Formula, Space group, Case, Theory, Remark, Result, measured
Pb4 Sn1 Te5, "R3̄m, no. 166", (0001) in-plane biaxial strain of -2%, GFN1-xTB (tight binding), without LO-TO splitting, top zone-centre optical mode 199 cm-1, -
Ag2Cu, P4/nmm, -, EAM (force field), -, atomic volume 15.6 Å³ per atom, -
As1 Ca2 Ge4 P3, "Pm, no. 6", -, r²SCAN+rVV10, -, DOS near E_F (about ±0.4 eV) 0.084 states/eV per atom; isotropic shear modulus μ (Hill approximation) 48.05 GPa; Hill-averaged Young's modulus 113.8 GPa; ω_max(Γ) of the simulation cell 309.6 cm-1; mixing enthalpy with respect to R3̄m CaGe₂P₂ and R3̄m CaGe₂As₂ 3.142 meV/atom; ν_VRH 0.184, -
Cu4 Pd1 Sr1, "F4̄3m, no. 216", -, r²SCAN, -, heat of formation -0.09 eV per atom, -
AgAl2S3I, Cm, -, GGA-PBEsol, -, electron effective mass 0.24 m_0, -
Be5 Co1, "F4̄3m, no. 216", -, r²SCAN, -, electron-phonon resistivity at 300 K 16.0 uOhm cm, -
magnesium metagermanate, "P2₁/m, no. 11", -, HSE06+D3, -, computed lowest direct band-gap energy E_dir 5.405 eV, "MgGeO3 (Pbca): optical gap 5.68 eV (polycrystal, 295 K, diffuse reflectance)"
Cd1 Hg1 Mg1 Te4 Zn1, "Cm, no. 8", -, PBEsol+D3(BJ), -, computed electronic band gap 0.53 eV, -
TiZrGe, I4/mmm, -, MACE-MPA-0 (machine-learned potential), -, heat of formation -0.49 eV per atom, -
C2 Ir1, "Immm, no. 71", constrained to the IrB₂ lattice, LDA, -, DOS near E_F (about ±0.4 eV) 0.492 states/eV per atom, -
Ga1 Na1 S2, "P3̄m1, no. 164", -, r²SCAN, -, reciprocal of the direction-averaged inverse hole effective mass 0.585 m_0, -
Al2 Ga1 N3, "Imm2, no. 44", -, r²SCAN, -, atomic volume 10.7 Å³ per atom, -